[BEEF-vdW] molybdenum boron carbide (Mo2BC) (Cmcm): a-axis length = 3.108 angstrom, b lattice parameter = 17.489 angstrom, cell length c = 3.073 angstrom
[BEEF-vdW] lanthanum copper oxytelluride (LaCuOTe) (P4/nmm): a-axis length = 4.213 angstrom, cell length c = 9.518 angstrom; vs measured: a = 4.181, c = 9.344 Å
[vdW-DF3-opt2] iron(III) oxychloride (FeOCl) (Pmmn): a-axis length = 3.354 angstrom, b lattice parameter = 3.648 angstrom, cell length c = 7.783 angstrom; vs measured: a = 3.302, b = 3.78, c = 7.917 Å (diffraction, on the paper's own axes)
[HSEsol] tin niobate (SnNb2O6) (C2/c): a-axis length = 16.996 angstrom, b lattice parameter = 4.840 angstrom, cell length c = 5.523 angstrom, angle between the a and c axes = 91.30 deg; vs measured: SnNb2O6 (C2/c): a = 17.12 Å (film, 20 nm, X-ray diffraction, on the paper's own axes)